DFT results

MoTiHf2O8 (Cm) by CHGNet 0.3.0 (machine-learned potential) -> atomic volume 14.0 A^3/atom
orthorhombic RuAsP (No. 31) by PBE -> atomic volume 15.9 A^3/atom
tetragonal intermetallic Fe$_{2}$Co$_{3}$Pt$_{3}$ (No. 99), -0.5% uniaxial strain along [100] by EAM (force field) -> atomic volume 12.4 A^3/atom
trigonal In$_{2}$AsSb (No. 156) by MS2 -> atomic volume 31.3 A^3/atom
ZrSnCl6 (P-31m) by optB88-vdW -> atomic volume 29.9 A^3/atom
trigonal Sb$_{3}$B$_{5}$N$_{8}$ (No. 156) by PBE+D3(BJ) -> atomic volume 11.8 A^3/atom
rhombohedral intermetallic LiAu (No. 166) by PBE -> atomic volume 16.2 A^3/atom
orthorhombic tantalum vanadium oxide TaVO$_{4}$ (No. 65), spins ferromagnetic by PBE -> atomic volume 11.3 A^3/atom
hexagonal Ti$_{2}$TaC$_{2}$Si (No. 187), +0.8% uniaxial strain along [11-20] by r²SCAN -> atomic volume 12.3 A^3/atom
trigonal Ge$_{9}$Si$_{7}$ (No. 156), +1% biaxial strain in the (10-10) plane by Tersoff (force field) -> atomic volume 21.7 A^3/atom
tetragonal lithium magnesium zirconium oxide Li$_{2}$MgZrO$_{4}$ (No. 119) by PBEsol -> atomic volume 9.9 A^3/atom
TlI (Fm-3m) by PBE -> atomic volume 45.9 A^3/atom; vs experiment: TlI (Pm-3m): volume = 36.99 Å³/atom (diffraction)